DFT results

| Compound | Space group | System | Functional | Remark | Result | observed |
|---|---|---|---|---|---|---|
| Sn3Lu5 | P63/mcm | - | DFT-r2SCAN | - | crystal density 9.774 g cm⁻³; mean nearest-neighbor separation 3.027 Å; unit cell dimension a 8.714 Å; c-axis lattice parameter 6.360 Å; mean radius of the first coordination shell around the lutetium site 3.177 Å | - |
| ScAlN2 | R-3m | -1% biaxial strain in the (10-10) plane | rev-vdW-DF2 | doubtful | conduction-band effective mass 0.36 m₀ | - |
| Mo2HfN3 | P-3m1 | - | DFT-r2SCAN | - | density of states within about 0.4 eV of the Fermi energy 0.354 states/eV per atom | - |
| SiO2 | Fd-3m | under uniaxial strain of +2.4% in the [001] direction | PBE+D3(BJ) | doubtful | hole eff. mass (directional harmonic avg.) 1.411 m₀ | - |
| ScGaCu2O4 | P-3m1 | - | AM05 | - | hole eff. mass (directional harmonic avg.) 1.402 m₀ | - |
| CoAuAs | P-62m | at p = 2.5 GPa | DFT-PBE | - | total magnetic moment per atom 0.32 μB/atom | - |
| NbZrO4 | P4/mmm | - | DFT-PBEsol | - | density of states within about 0.2 eV of the Fermi energy 0.748 states/eV per atom | - |
| AgCoCa2 | P4/mmm | - | revPBE | - | ΔE_f 0.12 eV atom⁻¹ | - |
| AlCoAgTi | Pmmm | - | LAK | doubtful: it includes the strain energy of another functional's geometry | ΔE_f 0.14 eV atom⁻¹ | - |
| Ni | Fm-3m | -0.5% biaxial strain in the (111) plane | DFT-r2SCAN | - | density of states within about 0.2 eV of the Fermi energy 1.246 states/eV per atom; average v_F 3.509 10⁵ m/s; spin polarization P close to the Fermi level -77.30 %; maximum local spin moment 0.738 μB | unstrained Ni (Fm-3m): ordered moment 0.62 μB (for Ni, neutron scattering) |
| alpha-HGaO2 | - | under uniaxial strain of +0.75% in the [010] direction | HSE06@PBE | - | computed E_g 5.30 eV | HGaO2 (α, orthorhombic, Pnma): optical gap 5.27 eV (direct allowed, sol-gel film on quartz annealed at 300 C, UV-VIS absorption) |
| SnCuAuAg | P3m1 | - | DFT-r2SCAN | - | density of states within about 0.2 eV of the Fermi energy 0.372 states/eV per atom; average v_F 9.474 10⁵ m/s | - |
| MnTe | - | free-standing 2D crystal | DFT-PBE | - | density of states within about 0.2 eV of the Fermi energy 0.644 states/eV per atom; spin polarization P close to the Fermi level 50.74 %; maximum local spin moment 1.667 μB | - |
| BiSbTe3 | - | free-standing 2D crystal, +0.5% in-plane biaxial strain | HSE06@PBE | doubtful | ionization potential (IP) 5.34 eV | - |
| WS3 | Pm-3m | (001)-plane biaxial strain: +4.5%, cell clamped out of plane | DFT-r2SCAN | - | strain energy per atom 70.97 meV/atom; mean in-plane stress (negative in compression) 8.920 GPa | - |
| HfSiC2 | R3m | - | MACE-MPA-0 (machine-learned potential) | - | elastic modulus C11 175.8 GPa; elastic modulus C12 139.4 GPa; elastic modulus C13 104.5 GPa; elastic modulus C33 288.0 GPa; elastic modulus C44 -9.86 GPa | - |
| ordered Si2.5Ge0.5N4 | Cc | +1% (001) biaxial strain | DFT-PBEsol | - | conduction-band effective mass 0.49 m₀ | - |
| GeBi2Te4 | R-3m | - | r2SCAN+rVV10 | - | lowest zone-center optical phonon frequency (negative if imaginary) 29.68 cm-1 | - |
| K4ZnP2 | R-3m | +1.5% biaxial strain in the (0001) plane | DFT-PBEsol | - | lowest zone-center optical phonon frequency (negative if imaginary) 49.67 cm-1 | - |
| In3La | Pm-3m | - | DFT-PBEsol | - | average volume per atom 25.9 Å3/atom | - |
| AgK5S3 | P-62m | - | HSE06@PBE | - | computed E_g 2.07 eV | - |
| YSc2Ga3N6 | Cm | - | PET-OMat-S+D3(BJ) (machine-learned potential) | - | ΔE_f -1.03 eV atom⁻¹ | - |
| Cu3Ru5 | Im-3m | at p = 4 GPa | DFT-PBEsol | - | average volume per atom 12.7 Å3/atom | - |
| Fe2Ca5Ge2 | Pbam | - | DFT-PBE | - | total magnetic moment per atom 0.52 μB/atom | - |
| wurtzite LiCl | - | at p = 4 GPa | GW (G0W0 from PBE) | - | computed smallest direct gap 9.166 eV | LiCl (rock salt, Fm-3m) at ambient pressure: band gap 9.4 eV (mostly low-temperature values) |
| ordered Al0.5Ga0.5P | P-4m2 | -2% (001) biaxial strain | DFT-PBEsol | - | perpendicular strain ε_⊥ along the (001) normal 1.896 % | - |
| Na2Mg3P2S | P4/mmm | -2.4% (001) biaxial strain | SevenNet-0 (machine-learned potential) | - | average volume per atom 18.7 Å3/atom | - |
| FeNi | P2/m | - | EAM (force field) | - | average volume per atom 10.5 Å3/atom | FeNi (P4/mmm): volume 11.49 Å³/atom (diffraction) |
| Mo3ReS5Se3 | P3m1 | - | optB88-vdW | - | density of states within about 0.4 eV of the Fermi energy 0.287 states/eV per atom | - |
| Ru2GdGe2 | I4/mmm | +1% (001) biaxial strain | LDA+SOC | - | total magnetic moment per atom 1.39 μB/atom | unstrained Ru2GdGe2 (I4/mmm): saturation moment per atom 1.4 μB (in a saturating field, 2 K, vibrating-sample magnetometry) |
| Ru2TaTi | P4/mmm | shear strain of +3% between the [100] and [001] directions | DFT-PBE | - | computed E_g 0.00 eV | - |
| W2MoO9 | Cmmm | +1.5% biaxial strain in the (100) plane | DFT-PBEsol | - | average volume per atom 15.3 Å3/atom | - |